Calculations on a cubic Mg2Si(110) slab (space group Fm-3m, cubic) (11.2 Å thick film) with PBE yield a theoretical smallest direct gap of 0.459 eV. Experiment gives bulk Mg2Si (Fm-3m) a smallest direct gap of 2.17 eV (roughly, at 77 K, by reflectivity).

With PBE0@PBE, we obtain for a (010)-oriented film of Ga2Se3 (slab thickness of about 12 Å) a theoretical smallest direct gap of 2.846 eV.